Computed values

Formula & Space group & System & experiment & Theory & Remark & Result \\
\hline
BaPbO$_{2}$ & Pma2 & - & - & HSE06@PBE & - & computed energy band gap 2.55 eV \\
BaSrZr2O6 & Pmm2 & - & - & AM05 & - & average electron effective mass 0.57 m0 \\
ordered Sc$_{0.5}$Al$_{0.5}$N & P3m1 & - & - & PBE & doubtful: it includes the strain energy of another functional's geometry & E$_{f}$ -1.41 eV/atom \\
PdCuNiSn & Pmm2 & - & - & PBE & doubtful: it includes the strain energy of another functional's geometry & E$_{f}$ -0.18 eV/atom \\
Mn$_{2}$P & P$\bar{6}$2m & without spin polarization & Mn2P (Fe2P type, P-62m): a = 6.081, c = 3.46 Å (Mn-rich limit), density = 6.32 g/cm³ & PBE & - & a 5.658 Å; unit-cell parameter c 3.573 Å; mass per unit volume 7.083 g/cm3; nearest-neighbor distance averaged over all atoms 2.227 Å \\
calcite-type ScBO3 & R-3c & - & volume = 9.93 Å³/atom (diffraction) & PBEsol & - & atomic volume 9.9 Å3/atom \\
HfZr$_{2}$N$_{3}$ & P$\bar{3}$m1 & - & - & SevenNet-l3i5 (machine-learned potential) & - & C44 145.8 GPa; ν (Hill average) 0.285; aggregate compressional wave velocity V$_{P}$ 6.687 km s⁻¹; polycrystalline transverse sound velocity 3.667 km s⁻¹; Debye temperature Θ$_{D}$ from the average sound velocity 530.2 K \\
Ta$_{5}$WC$_{2}$N$_{4}$ & Cm & - & - & PBE & - & atomic volume 11.6 Å3/atom \\
Nb$_{3}$Ga$_{2}$ & P4/mbm & - & - & PBE & - & computed energy band gap 0.00 eV \\
B2 CoAl & - & - & - & LAK & - & atomic volume 11.5 Å3/atom \\
In2Ga3AlAs6 & P3m1 & -0.5% biaxial strain in the (0001) plane & - & CHGNet 0.3.0 (machine-learned potential) & - & atomic volume 25.6 Å3/atom \\
CuAuSn & I4/mmm & - & - & PET-MAD-S 1.6 (machine-learned potential) & - & atomic volume 18.2 Å3/atom \\